Formula & Space group & Case & Theory & Remark & Result & lab value \\
\hline
Mg2GeO4 & Fd-3m & +1.5% uniaxial strain along [001] & GW (G₀W₀@HSE06) & - & calculated E_g^dir 6.620 eV & Mg2GeO4 (spinel, Fd-3m): optical gap 5.1 eV (film, spectroscopic ellipsometry) \\
tetragonal B7NP6 & No. 119 & -3.6% uniaxial deformation along [001], cell otherwise fixed & B3PW91 & - & calculated E_g^dir 1.638 eV & - \\
orthorhombic Ag3PS4 & No. 31 & +1.5% equibiaxial strain in (001) & HISS & - & calculated E_g^dir 2.803 eV; strain energy E_s 2.351 meV per atom; average in-plane normal stress (+ tensile, − compressive) 1.139 GPa & unstrained Ag3PS4 (Pmn21): optical gap 2.43 eV (at room temperature, by diffuse reflectance) \\
CoAs2 & P21/c & - & B1WC & doubtful & calculated E_g^dir 0.893 eV & band gap 0.35 eV (thermal gap, approximate) \\
Ba4Zn3HgAs4 & P1 & on the lattice of Ca4Zn3HgAs4 & HSE06 & - & calculated E_g^dir 0.780 eV & - \\
orthorhombic V2MoO8 & No. 35 & +2% [001] uniaxial strain & HSE06 & doubtful: it relaxed to a cell whose proportions differ from the given one's by over 8% & calculated E_g^dir 3.130 eV; strain energy E_s 0.113 meV per atom; uniaxial tensile stress (negative in compression) 0.079 GPa & - \\
rhombohedral Na2InBiI6 & No. 146 & - & HSE06 & - & calculated E_g^dir 2.261 eV & - \\
Cd3Zn4Se7 & R3m & - & mBEEF & - & calculated E_g^dir 1.409 eV & - \\
cubic CoSb3 & No. 204 & under 1.5 GPa pressure & PBEsol & - & calculated E_g^dir 0.319 eV & CoSb3 (skutterudite, Im-3) at ambient pressure: band gap 0.23 eV \\
H4NF & P-43m & +1.5% shear strain between [110] and [001] & HSE06 & - & calculated E_g^dir 8.579 eV; strain energy E_s 0.053 meV per atom; shear stress component 0.195 GPa & - \\
rhombohedral CaSb2SnO6 & No. 146 & +1.5% [1-100]/[0001] shear strain & HSE06 & - & calculated E_g^dir 4.377 eV & - \\
monoclinic ordered Rb0.5K0.5SbS2 & No. 5 & biaxially strained by +1.6% in the (001) plane, cell otherwise fixed & DD-RSH-CAM & - & calculated E_g^dir 3.163 eV & - \\
orthorhombic ordered Sc0.75Al0.25N & No. 59 & - & LDA & doubtful: the gap is so narrow that the bands may be crossed or inverted & calculated E_g^dir 0.176 eV & - \\
monoclinic NaHSe & No. 5 & fixed NaHS cell & HSEsol & - & calculated E_g^dir 3.624 eV & - \\
kesterite Ag2ZnGeS4 & - & - & HSE12 & - & calculated E_g^dir 2.517 eV & Ag2ZnGeS4 (tetragonal, I-42m): band gap 2.5 eV \\
GeN2 & Pa-3 & on the lattice of SiN2 & GLLB-SC & - & calculated E_g^dir 6.474 eV & - \\
tetragonal ordered Mg0.25Hg0.5Zn0.25Te & No. 115 & fixed CdHg2ZnTe4 cell & HISS+SOC & - & calculated E_g^dir 1.170 eV & - \\
cubic RhAsSe & No. 198 & - & GW (G₀W₀@r2SCAN) & - & calculated E_g^dir 1.980 eV & - \\
tetragonal YHfTaO6 & No. 102 & - & r²SCAN & - & calculated E_g^dir 4.066 eV & - \\
rhombohedral ZnGaAsS & No. 160 & +2.25% equibiaxial strain in (0001) & mTASK & - & calculated E_g^dir 2.211 eV & - \\
Ga2Al3PSb4 & R3m & - & M06 & - & calculated E_g^dir 1.160 eV & - \\
monoclinic Sr3N2 & No. 12 & - & HSE06 & - & calculated E_g^dir 1.712 eV & - \\
rhombohedral Al4BNP4 & No. 160 & - & PBEsol+D3(BJ) & - & calculated E_g^dir 0.494 eV & - \\
tetragonal PbHg2MgTe4 & No. 82 & - & PBEsol & - & calculated E_g^dir 1.302 eV & - \\
orthorhombic ordered AlP0.75As0.25 & No. 38 & -3% equibiaxial strain in (010) & HSE06 & - & calculated E_g^dir 1.634 eV & - \\
tetragonal AgGaO2 & No. 122 & +2.4% [110] uniaxial strain & vdW-DF-cx & doubtful: the gap is so narrow that the bands may be crossed or inverted & calculated E_g^dir 0.196 eV & unstrained AgGaO2 (β, cristobalite structure, Pna21): band gap 2.18 eV \\
trigonal GaAl2Sb3 & No. 156 & - & evGW0@r2SCAN & - & calculated E_g^dir 1.373 eV & - \\
tetragonal BaTiN2 & No. 129 & - & LDA & - & calculated E_g^dir 0.619 eV & - \\
rhombohedral RbIO3 & No. 160 & - & HSE06 & doubtful: two programs disagree under PBEsol & calculated E_g^dir 4.256 eV & band gap 4.0 eV (powder) \\
Cs2BaCd2Se4 & C2/m & +1.2% uniaxial strain along [100] & DD-RSH-CAM & - & calculated E_g^dir 3.121 eV & - \\
tetragonal Cs2GaCl5 & No. 107 & - & HSE06 & - & calculated E_g^dir 4.934 eV & - \\
rhombohedral ScZn3InO6 & No. 160 & fixed ScZn3GaO6 cell & DSH & - & calculated E_g^dir 3.310 eV & - \\